monoclinic AlIn3Sc3N7 [Cm, no. 8], +1% (001) biaxial strain / GGA-PBEsol / me*: 0.49 m_e
hexagonal InN [P63/mmc, no. 194] / GGA-PBE / ΔEf: 0.48 eV atom⁻¹ [lab value: InN (P63mc): formation enthalpy = -4.8 kcal/mol, or -0.104 eV/atom (298 K)]
GaSb / GGA-PBE (remark: doubtful) / polycrystalline Poisson's ratio ν (Hill average): 0.235 [lab value: Poisson's ratio = 0.31 (zincblende)]
hexagonal MoWS4 [P-6m2, no. 187] / optB86b-vdW / theoretical band gap: 0.79 eV [lab value: MoWS4 (alloy, P63/mmc): band gap = 1.4 eV (photoluminescence at ambient conditions)]
orthorhombic AlPS4 [I222, no. 23] / PBE+D3(BJ) / atomic volume: 23.6 A^3/atom [lab value: AlPS4 (P222): volume = 23.99 Å³/atom (diffraction)]
tetragonal FeSrCO2 [P4/mmm, no. 123] / GGA-PBEsol / atomic volume: 11.4 A^3/atom
tetragonal PdRb2Br4 [P4/mmm, no. 123] / GGA-PBE (remark: doubtful) / directionally averaged hole effective mass (harmonic mean): 4.889 m_e
GeTi2O6 [C222] / r²SCAN / directionally averaged hole effective mass (harmonic mean): 2.333 m_e
kochkarite (Bi4PbTe7), P = 4 GPa / vdW-DF2 / atomic volume: 35.8 A^3/atom
cubic LaCoO3 [Pm-3m], at 6 GPa / PW91 / N(E) within ~0.2 eV of EF: 0.731 states/eV per atom / spin polarization near the Fermi level: -75.38 % / largest single-site spin moment (m_max): 1.133 μ_B
monoclinic SnGe2Si3N8 [Pm, no. 6], -1.2% (010) biaxial strain / HSE06@PBE / theoretical smallest direct gap: 3.878 eV
orthorhombic Cu4Ni2Co [Imm2, no. 44], +2.25% axial strain along [010] at fixed cross-section / GGA-PBE / average nearest-neighbour interatomic distance: 2.481 Å / shortest Co nearest-neighbour distance: 2.466 Å / largest Co–ligand distance in the first coordination shell: 2.583 Å
cubic TiAs [Fm-3m, no. 225], -4.5% (001) biaxial strain / r²SCAN / atomic volume: 16.0 A^3/atom
HfN [P63/mmc] / MS2 (remark: doubtful) / mean magnitude of the group velocity on the Fermi surface: 5.151 10⁵ m/s
orthorhombic Ti2N2O [Cmc21, no. 36] / DFT-LDA (remark: doubtful) / directionally averaged hole effective mass (harmonic mean): 1.722 m_e
tetragonal MgCdO2 [P4/nmm, no. 129] / r²SCAN+rVV10 / theoretical band gap: 0.00 eV
2H-SiGe / Tersoff (force field) / isotropic shear modulus μ (Hill approximation): 56.95 GPa / Hill Young's modulus EH: 140.0 GPa / total-energy difference E − E_P3m1: 1.14 meV/atom
PdPt2NiSi4 [Pm] / PET-OMAD-S (machine-learned potential) / atomic volume: 14.1 A^3/atom
hexagonal AlAg [P-6m2, no. 187] / GGA-PBE (remark: without LO-TO splitting) / ω_max(Γ): 246 cm⁻¹
cubic Sn3Na [Pm-3m, no. 221], cell parameters taken from NaPb3 / GGA-PBEsol / lowest Γ-point phonon frequency excluding acoustic modes (imaginary reported as negative): -32.00 cm⁻¹
orthorhombic Sn4NiSm [Cmcm, no. 63] / GGA-PBE (remark: 4f levels left out) / theoretical lowest unoccupied minus highest occupied band energy on the Brillouin-zone sampling grid (can exceed the band gap, 0 if smaller than 0.1 eV): 0.00 eV
tetragonal InFeAsS [P4/nmm, no. 129] / GGA-PBE / density ρ: 5.786 g cm⁻³ / average nearest-neighbour interatomic distance: 2.595 Å / lattice constant a: 4.997 Å / c lattice constant: 6.382 Å / average In-site bond length (4 nearest neighbors): 2.658 Å
tetragonal MnY2BaO5 [I4/mcm, no. 140] / r²SCAN / magnetic moment per atom: 0.00 μB per atom
gupeiite (Fe3Si) / r²SCAN (remark: doubtful) / atomic volume: 11.1 A^3/atom [lab value: volume = 11.34 Å³/atom (diffraction)]
trigonal W2VCN2 [P3m1, no. 156] / SCAN (remark: doubtful: it includes the strain energy of another functional's geometry) / ΔEf: -0.49 eV atom⁻¹
triclinic ZrHfS2Se2 [P1, no. 1], ordered P1 structure with 50% unlike-atom pairs / r²SCAN / ΔEf: -1.35 eV atom⁻¹
trigonal Hf2SSe2Te [P3m1, no. 156] / LDA (VWN) / N(E) within ~0.2 eV of EF: 0.206 states/eV per atom
CeO2 [I41/amd] / DFT-LDA (remark: without LO-TO splitting) / ω_max(Γ): 483 cm⁻¹ [lab value: CeO2 (cubic fluorite, Fm-3m): highest zone-centre phonon = 464 cm⁻¹ (ceramic, 300 K, Raman scattering)]
orthorhombic Ag3GdP3 [Cmcm, no. 63] / PBE+U / theoretical lowest unoccupied minus highest occupied band energy on the Brillouin-zone sampling grid (can exceed the band gap, 0 if smaller than 0.1 eV): 0.00 eV
hexagonal Ga2TeSe [P63mc, no. 186], -1.5% (0001) biaxial strain / r²SCAN+rVV10 / E_strain: 4.264 meV/atom / average in-plane stress (σxx + σyy)/2 (tensile > 0): -1.707 GPa
orthorhombic Ru2SrBaO6 [Imm2, no. 44] / DFT-LDA / lattice constant a: 5.508 Å / lattice parameter b: 7.783 Å / c lattice constant: 5.548 Å / density ρ: 7.304 g cm⁻³ / average nearest-neighbour interatomic distance: 2.076 Å / shortest Ru nearest-neighbour distance: 1.954 Å
orthorhombic AlInMn4B4 [Cmmm, no. 65], +0.75% [001]/[100] shear strain / GGA-PBEsol / average nearest-neighbour interatomic distance: 2.019 Å / shortest B nearest-neighbour distance: 1.715 Å / largest B–ligand distance in the first coordination shell: 1.763 Å